Calculated properties

Be₃NiMgLi (space group R3m) by DFT-r2SCAN => magnetization M 0.00 μB per atom
LiV2O6H (space group P2/c) by r2SCAN+rVV10 => ΔEf -2.26 eV/atom
Zn₂Pd₂Ba (space group I4/mmm) by DFT-r2SCAN => ΔEf -0.53 eV/atom
TiH₂Se₃ (space group P2₁) by r2SCAN+D4 => ΔEf -0.61 eV/atom
NaGe₂N₃ (space group Cmc2₁) by r2SCAN with independent particles and HSE06's gap, where absorption reaches 1 per μm (remark: by direct transitions alone, 0.19 eV above the indirect gap) => photon energy at α = 1 × 10⁴ cm⁻¹ 4.20 eV
Be₂Ir₃OsRu₂ (space group P4/mmm) by DFT-r2SCAN => inverse absorption coefficient α⁻¹ at 30.4 nm from time-dependent density functional theory 18.2 nm, inverse absorption coefficient α⁻¹ at 58.4 nm from time-dependent density functional theory 4.0 nm, reflectance at a wavelength of 30.4 nm from time-dependent density functional theory 1.48 %, reflectance at a wavelength of 58.4 nm from time-dependent density functional theory 34.0 %
BiSCl (space group Pnma) by optB86b-vdW => calculated band-gap energy 1.96 eV; vs experimental value: band gap 1.89 eV (experimental value quoted from Springer Materials)
Ga₃NiY₃Si₂ (space group P-62m) by DFT-r2SCAN => crystallographic density Dx 5.83 g/cc, energy above the convex hull of competing phases 105 meV atom⁻¹, cohesive energy Ec 4.60 eV/atom, density of states at the Fermi level 0.42 per eV per atom
KNbO₄H₂ (space group Ama2) by DFT-r2SCAN => volume 10.9 Å³/atom
Cs2I5Br (space group P21/m) by r2SCAN+rVV10 => crystallographic density Dx 4.58 g/cc, energy above the convex hull of competing phases 0 meV atom⁻¹, cohesive energy Ec 2.30 eV/atom
GaZnON (space group P3m1) by DFT-r2SCAN => ΔEf -1.14 eV/atom
NbAl₃O₆ (space group R3m) by DFT-r2SCAN => volume 9.6 Å³/atom
LiGeON (space group Pca2₁) by PBE0 => calculated band-gap energy 5.84 eV
Cu8Sn (space group I4/mmm) by DFT-r2SCAN => crystallographic density Dx 9.19 g/cc, energy above the convex hull of competing phases 39 meV atom⁻¹, cohesive energy Ec 3.79 eV/atom, density of states at the Fermi level 0.29 per eV per atom
NbSeS2 (space group P-1) by r2SCAN+rVV10 => conduction-band density of states effective mass 1.18 m0, electron effective mass in the lightest direction 0.37 m0, maximum directional electron effective mass 3.17 m0, CB to CB+1 separation ΔE at the CBM k-point 0.24 eV, m*_DOS,h 2.44 m0, effective hole mass mh* along the direction of smallest mass 0.58 m0
TlBO₂ (space group P2₁) by r2SCAN+rVV10 => minimum optical phonon frequency at q = 0 48 1/cm, highest zone-centre vibrational frequency including the LO shift 1490 1/cm, smallest principal static dielectric constant 7.06
Ru₂NbTi (space group Fm-3m) by DFT-PBEsol => magnetization M 0.00 μB per atom
MgH₂ (space group Pa-3), temperature: 300 by DFT-r2SCAN => phonon thermal conductivity κph in the direction where it is highest, from the Boltzmann equation with r2SCAN at 300 K 11.72 W/mK, isotopically pure average lattice thermal conductivity at 300 K (r2SCAN, BTE) 12.69 W/mK, Γ_4ph/Γ_total of heat-carrying phonons at 300 K (r2SCAN, BTE) 3 %, Λ50 at 300 K (phonon BTE, r2SCAN) 18.8 nm, κ_lat along the a axis at 300 K from the phonon Boltzmann equation in r2SCAN 11.72 W/mK, κ_lat,b (300 K, BTE, r2SCAN) 11.72 W/mK
Th₂N₂Se (space group P6₃/mmc) by DFT-HSE06 => magnetization M 0.00 μB per atom
Li3TaSe4 (space group P-43m) by r2SCAN+rVV10 => calculated Kane energy at the minimum direct band gap 0.00 eV
ordered Sn₀.₅Si₀.₅F₃ (space group P1) by DFT-PBEsol => ΔEf -2.83 eV/atom
GdRbS₂ (space group R-3m) by r2SCAN+rVV10 => maximum atomic magnetic moment μ_max 6.97 μ_B, saturation magnetisation μ_0M_s 0.00 T, ferromagnetic stabilization energy relative to the lowest competing magnetic order -2 meV per magnetic atom
NiTiK₂As₂ (space group P-4m2) by r2SCAN+rVV10 => ΔEf -0.67 eV/atom
W₃Ca₂Cs₂O₁₂ (space group P2₁3) by DFT-r2SCAN (remark: without LO-TO splitting) => highest phonon wavenumber at q = 0 (without LO–TO splitting) 983 1/cm